Benchmark for USb (Fm-3m)

Lattice constant a. Calculations give 6.092 Å with GGA-PBEsol. Measurements give 6.191 Å (300 K) and 6.203 Å (face-centred cubic).

Density. Calculations give 10.57 g/cm³ with GGA-PBEsol. Measurements give 9.98 g/cm³ (NaCl type).

Formation energy. Calculations give -0.175 eV/atom with PET-OMat-S (machine-learned potential), -0.145 eV/atom with MACE-MPA-0 (machine-learned potential), -0.258 eV/atom with rVV10, 0.023 eV/atom with GGA-PBEsol, -1.028 eV/atom with HSE, 0.113 eV/atom with DFT-LDA, -0.686 eV/atom with r²SCAN and 0.12 eV/atom with MS0. In the lab it is -139 kJ/mol, or -0.718 eV/atom (formation enthalpy, 298.15 K, direct reaction calorimetry).